We ran DFT-r2SCAN on Ca2PF [R-3m] and found that its cell volume per atom is 20.8 Å3/atom. We ran r²SCAN+rVV10 on the Sn5SbTe4 (110) surface [I4/mmm] and found that its E_surf is 0.38 J/m^2. We ran Boltzmann equation in the hybrid HSE06 on Cu3MgV4O14 [P1] (temperature: 300) and found that its average phonon broadening relative to mode frequency at room temperature from the BTE with the HSE06 hybrid functional is 3.58 % and its coherence (tunnelling) conductivity normalised to total κ_L at room temperature (HSE06 + BTE) is 29.20 %. We ran DFT-r2SCAN on the ordered Ga0.2Al0.8Sb (120) surface [I-4] and found that its VBM depth below vacuum is 5.01 eV. When Hg3P8 [P-3m1] is calculated with r²SCAN+D4, the cell volume per atom is 26.0 Å3/atom. We ran Boltzmann equation in the hybrid HSE06 on MgHg4Te5 [I-4m2] (temperature: 300) and found that its average phonon broadening relative to mode frequency at room temperature from the BTE with the HSE06 hybrid functional is 4.78 %. When CuCd2GaTe4 [I-42m] is calculated with strained cells' levels (r²SCAN, without spin-orbit coupling), the DP constant for holes is 2.0 eV. We ran DFT-r2SCAN on WMn2B4 [Immm] and found that its net magnetic moment μ is 0.60 μ_B/atom. When Li3Ag2 [P4/mmm] is calculated with r²SCAN+rVV10, the a-axis plasma frequency is 6.38 eV, the ħω_p,b is 6.38 eV, the unscreened plasma frequency along c is 6.47 eV and the plasma frequency maximized over polarization directions is 6.47 eV. We ran Boltzmann equation in the hybrid HSE06, with O's mass set to 27.7 on PbCd2O4 [Imma] (temperature: 300, grain: 20, mass of: O, mass: 27.7) and found that its wave-like tunneling fraction of κ_L at room temperature from the HSE06 Boltzmann transport equation with one element's atomic mass altered is 4.00 %, its 4ph share of the total scattering rate of heat-carrying phonons at room temperature (HSE06 phonon BTE, mass substitution on one element) is 7.0 %, its median mean free path for heat conduction at room temperature from the phonon Boltzmann equation with HSE06 and a modified mass for one element is 101.7 nm, its lattice thermal conductivity along the a axis at room temperature from the Boltzmann transport equation using HSE06, with the mass of one element altered is 7.18 W/(m K), its HSE06 phonon thermal conductivity in the b direction at room temperature from Boltzmann transport theory with one element's mass artificially altered is 8.75 W/(m K) and its lattice thermal conductivity along the c axis at room temperature (BTE, HSE06) with the atomic mass of one element altered is 7.61 W/(m K). We ran DFT-PBEsol on TiSn2 [Fddd] and found that its e-ph-limited resistivity at room temperature, minimised over current direction is 44.06 μΩ-cm, its electrical resistivity anisotropy ratio (max/min) is 2.04, its ρ_ph(77 K) from Ziman's resistivity formula is 9.82 μΩ-cm, its phonon-limited TCR at room temperature is 0.356 % per K, its electron mean free time in the Drude model at room temperature is 7.3 fs and its unscreened plasma energy ħω_p calculated with the PBEsol functional is 3.55 eV. When Cd2ZnSe3 [Imm2] (temperature: 300, mass of: Zn, mass: 200.6) is calculated with Boltzmann equation in r²SCAN+rVV10, with Zn's mass set to 200.6, the orientation-averaged phonon thermal conductivity at room temperature from the Boltzmann transport equation using r²SCAN and a modified mass for one element is 5.75 W/(m K), the largest principal value of the r2SCAN BTE lattice thermal conductivity tensor at room temperature with the mass of one element artificially altered is 6.26 W/(m K), the minimum over directions of the lattice thermal conductivity κ_l at room temperature from r2SCAN Boltzmann transport with mass substitution on one element is 5.48 W/(m K), the ratio of maximum to minimum directional lattice thermal conductivity at room temperature from the Boltzmann transport equation with r2SCAN and an altered atomic mass for one element is 1.14, the κ_lat (avg., isotopically pure, 300 K, r2SCAN-BTE, mass of one element modified) is 5.96 W/(m K) and the average phonon linewidth-to-frequency ratio at room temperature from the r2SCAN Boltzmann transport equation with the mass of one element modified is 1.69 %. When KPb [I41/acd] is calculated with strained cells' stresses (r²SCAN), the longitudinal modulus C_L as entered in AMSET is 24 GPa. When ordered AgIn0.5Ga0.5Te2 [I-4] is calculated with DFT-r2SCAN, the r2SCAN electronic dielectric constant is 9.82. We ran r²SCAN+rVV10 on HfGeO4 [I41/amd] and found that its cell volume per atom is 11.5 Å3/atom. When HfGeO4 (I41/a) is measured, the volume is 10.34 Å³/atom (diffraction). We ran DFT-r2SCAN on K4Fe2O5 [P21/c] and found that its net magnetic moment μ is 0.00 μ_B/atom.